Computed values

Zn3Ga2Te6 [C2] was studied in HSE06, where its calculated least direct gap equals 1.55 eV. Measurements on Zn3Ga2Te6 (alloy, F-43m) find a band gap of 1.53 eV (300 K, handbook value).
Within HSE06, 2H-MoSe2 [P63/mmc] is found to have a calculated least direct gap of 1.87 eV. When MoSe2 (P63/mmc) is measured, the smallest direct gap is 1.55 eV (single crystal, 300 K, A exciton transition energy, exciton binding not added, piezoreflectance).
Within HSE06, PtCrO4 [Cmmm] is found to have a calculated least direct gap of 0.76 eV, a density of 8.62 g/cm³ and an energy above competing phases of 33 meV/atom.
AgAlO2 [P63/mmc] was studied in r2SCAN+rVV10, where its calculated least direct gap equals 3.03 eV.